Calculated properties

Experimentally, unstrained SnO2 (P42/mnm) has a volume of 11.91 Å³/atom (diffraction).
Task: estimate the PBEsol result for rutile tin(IV) oxide (biaxial ε_∥ = +1.5%, (100) plane).
Answer: mean atomic volume 12.3 Å³ per atom

Q: What does MACE-MPA-0 (machine-learned potential) give for SrSnZr2O6 (R3)?
A: The mean atomic volume is 16.2 Å³ per atom.

Q: What does mBJ give for K2GeF6 (P-3m1)?
A: The calculated smallest direct gap is 9.368 eV.

Task: estimate the HSE06 result for ScMn2In4 (I4/mmm).
Answer: minimum optical phonon frequency ω_min at the Γ point (imaginary modes negative) 49.47 cm-1

Q: What does MACE-MPA-0+D3(BJ) (machine-learned potential) give for In2SnS (I-42d)?
A: The G_H is 12.89 GPa, the Hill-averaged Young's modulus is 35.63 GPa, the elastic constant C11 is 59.68 GPa, the elastic constant C12 is 47.69 GPa, the elastic constant C13 is 42.55 GPa and the elastic constant C33 is 65.96 GPa.

Task: estimate the rVV10 result for SrPb2Br6 (R-3m) (remark: without LO-TO splitting).
Answer: maximum zone-center phonon frequency (no LO-TO splitting) 165 cm-1

Task: estimate the r2SCAN+D3(BJ) result for TiZr3S4Se4 (P3m1).
Answer: calculated density 4.551 g cm⁻³, mean nearest-neighbour distance 2.588 Å, a-axis lattice constant 3.579 Å, lattice parameter c 25.19 Å and mean bond length between the Zr site and its 6 nearest neighbours 2.631 Å

Task: estimate the r2SCAN result for ScCuOSe (R-3m).
Answer: average electron effective mass 1.26 mₑ

Q: What does GW (G0W0@r2SCAN) give for CsVCl6 (C2/m)?
A: The calculated electronic band gap is 3.15 eV.

Q: What does PBEsol+DMFT give for Mn2RuGa (P4/mmm) (at 2 GPa)?
A: The calculated electronic band gap is 0.00 eV.

Experimentally, Li2MoO4 (R-3) has a formation enthalpy of -1520 kJ/mol (298.15 K, National Bureau of Standards evaluation of thermochemical measurements).
Task: estimate the HSE06 result for Li2MoO4 (Fd-3m).
Answer: heat of formation -2.19 eV atom⁻¹

Task: estimate the PET-OMat-S (machine-learned potential) result for Sc4Sb2PSe (P4/mmm).
Answer: mean atomic volume 22.7 Å³ per atom

Task: estimate the PBEsol result for Au3Al (I4/mmm).
Answer: heat of formation -0.26 eV atom⁻¹

In the lab, NiGa (Pm-3m) shows a formation enthalpy of -91 kJ/mol (B2).
Task: estimate the PBEsol result for B2 NiGa (Pm-3m).
Answer: heat of formation -0.41 eV atom⁻¹

Q: What does TASK give for Cd7BeS6Se2 (P3m1) (biaxial ε_∥ = +2%, (11-20) plane)?
A: The harmonic mean of the directional hole effective masses is 0.563 mₑ.

Q: What does PBEsol give for RbK2Cu3P2 (R-3m) (+2.25% uniaxial deformation along [11-20], cell otherwise fixed)?
A: The calculated smallest direct gap is 1.253 eV.

Task: estimate the SCAN+rVV10 result for NbAu2Co (P4/mmm) (in the NbIr2Co lattice).
Answer: DOS within ~0.2 eV of E_F 0.928 states/eV per atom, average Fermi velocity 2.892 10⁵ m/s, DOS spin polarization near E_F 48.38 % and maximum site-projected spin moment 1.683 Bohr magnetons

Task: estimate the r2SCAN+rVV10 result for VNi2Al (P4/mmm) (biaxial ε_∥ = -2%, (001) plane).
Answer: mean atomic volume 11.5 Å³ per atom

Task: estimate the r2SCAN result for AgLi2LaBi2 (P-3m1).
Answer: mean atomic volume 24.5 Å³ per atom

Task: estimate the PBEsol result for PdPtLiZn (I4/mmm).
Answer: elastic constant C44 77.13 GPa, ν (Hill average) 0.311, aggregate compressional wave velocity V_P 4.276 km s⁻¹, shear sound speed (polycrystalline) 2.239 km s⁻¹ and Debye characteristic temperature from elastic data 316.0 K

Task: estimate the PBEsol result for WTi2IrO8 (Cmm2).
Answer: mean atomic volume 10.7 Å³ per atom

Task: estimate the MS0 result for Mg2Cd5Se2Te5 (R3m) (remark: doubtful: it includes the strain energy of another functional's geometry).
Answer: heat of formation -0.67 eV atom⁻¹

Q: What does r2SCAN give for AlB2-type plutonium diboride (+3% uniaxial deformation along [0001], cell otherwise fixed) (remark: not the ground state)?
A: The magnetic moment is 1.50 μB per atom.

Q: What does HSE06 give for Ti4Ge3O (Cmmm) (remark: without LO-TO splitting)?
A: The maximum zone-center phonon frequency (no LO-TO splitting) is 512 cm-1.